AgCuF4 [P2_1/c, #14] by r2SCAN+rVV10 → D_calc 5.80 g cm⁻³, energy relative to competing phases -1 meV atom⁻¹, energy of cohesion 3.42 eV/atom, density of states at the Fermi energy 0.23 per eV per atom
Li2BeH4 (lithium tetrahydridoberyllate) [R-3, #148], compare: structure by RPBE → GGA-RPBE atomic volume 14.42 A^3/atom, RPBE formation energy -0.228 eV/atom; vs experiment: Li2BeH4 (P21/c): volume = 8.76 Å³/atom (293 K, diffraction)